{"formula": "K3TaNb2O9", "sg": "Cm", "case": "-1% biaxial strain in the (100) plane", "xc": "DFT (PBE)", "electron effective mass [m_e]": 0.45}
{"formula": "titanium disulfide (TiS2)", "sg": "P-3m1", "case": "+1.5% (0001) biaxial strain, out-of-plane dimension fixed", "xc": "PBE+D3(BJ)", "remark": "doubtful", "mean density of states in a window of roughly ±0.2 eV centred on EF [states/eV per atom]": 0.153}
{"formula": "MgZnHgTe3", "sg": "Imm2", "case": "+2% biaxial strain in the (001) plane", "xc": "DFT (PBEsol)", "electron effective mass [m_e]": 0.07}
{"formula": "magnesium silicon arsenide (MgSiAs2)", "sg": "I-42d", "case": "in the MgSiP2 lattice", "xc": "RPBE", "calculated energy band gap [eV]": 0.89, "experimental value": "unstrained MgSiAs2 (I-42d): band gap = 1.83 eV"}
{"formula": "Cs3CoBr5", "sg": "I4/mcm", "case": "+2% biaxial strain in the (001) plane", "xc": "DFT (LDA)", "volume [Å3/atom]": 35.6, "experimental value": "unstrained Cs3CoBr5 (I4/mcm): volume = 37.39 Å³/atom (diffraction)"}
{"formula": "indium fluoride (InF3)", "sg": "R-3c", "xc": "PET-MAD-S 1.6 (machine-learned potential)", "remark": "without LO-TO splitting", "highest phonon wavenumber at q = 0 (without LO–TO splitting) [1/cm]": 589}
{"formula": "beta-lithium gallate", "xc": "DFT (PBEsol)", "volume [Å3/atom]": 10.9, "experimental value": "volume = 10.75 Å³/atom (diffraction)"}
{"formula": "In2Al4NSb5", "sg": "P3m1", "case": "at p = 4.5 GPa", "xc": "DFT (LDA)", "mean density of states in a window of roughly ±0.4 eV centred on EF [states/eV per atom]": 0.147}
{"formula": "PbCaHfZrO6", "sg": "F-43m", "xc": "DFT (PBEsol)", "remark": "without LO-TO splitting", "highest phonon wavenumber at q = 0 (without LO–TO splitting) [1/cm]": 871}
{"formula": "Mg3BiH3", "sg": "Pm-3m", "xc": "DFT (PBEsol)", "theoretical density [g/cc]": 3.206, "avg. NN distance rNN [angstrom]": 2.642, "lattice parameter a [angstrom]": 5.285, "mean bond length between the Bi site and its 6 nearest neighbours [angstrom]": 2.642}
{"formula": "ScGa2PO7", "sg": "Cm", "xc": "PW91", "remark": "doubtful", "directionally averaged hole effective mass (harmonic mean) [m_e]": 4.913}
{"formula": "SiGe", "sg": "Cm", "xc": "Tersoff (force field)", "volume [Å3/atom]": 21.3}
{"formula": "rock-salt niobium carbide", "xc": "optB88-vdW", "mean density of states in a window of roughly ±0.2 eV centred on EF [states/eV per atom]": 0.388, "average Fermi velocity [10⁵ m/s]": 7.701}
{"formula": "ScSb3Se3Te3", "sg": "Cm", "xc": "optB88-vdW", "remark": "doubtful", "directionally averaged hole effective mass (harmonic mean) [m_e]": 0.329}
{"formula": "Mg2TiGeO6", "sg": "R3", "xc": "MACE-MPA-0 (machine-learned potential)", "wavenumber of the lowest-lying optical phonon at the Brillouin zone centre (negative if imaginary) [1/cm]": 195.7}
{"formula": "Cd3Mg4S4Se3", "sg": "R3m", "case": "+2.4% (11-20) biaxial strain, out-of-plane dimension fixed", "xc": "DFT (PBEsol)", "energy difference ΔE with respect to the unstrained lattice [meV atom⁻¹]": 10.02, "average in-plane normal stress (+ tensile, − compressive) [GPa]": 2.708}